Formula; Symmetry; Case; Theory; Result; experimental value
ordered Mg0.5Hg0.5Te; I-42d; -; DFT-HSE06; "calculated smallest direct gap 1.567 eV; hole mass (harmonic mean over directions) 0.268 m_e"; -
H3BOF4; P-1; at 3 GPa; rVV10; calculated smallest direct gap 7.917 eV; -
orthorhombic zinc monoarsenide; -; -0.8% uniaxial strain along [010]; DFT-HSE06; calculated smallest direct gap 1.468 eV; -
AlInGa2S4Se2; P1; -; MVS; calculated smallest direct gap 1.830 eV; -
wurtzite-kesterite silver zinc tin sulfide; -; +1.5% biaxial strain in the (001) plane; DFT-r2SCAN; calculated smallest direct gap 1.063 eV; -
alpha-SrSiO3; C2/c; +3.6% biaxial strain in the (001) plane, other dimensions held; GW (G0W0@PBEsol); calculated smallest direct gap 6.838 eV; -
Ti2N2S; I4/mmm; -; SG4; calculated smallest direct gap 0.155 eV; -
ordered Mg0.5Zn0.5O; P-6m2; +3% biaxial strain in the (10-10) plane; WC; calculated smallest direct gap 1.724 eV; Mg0.5Zn0.5O (alloy, P63mc): band gap = 4.5 eV (film)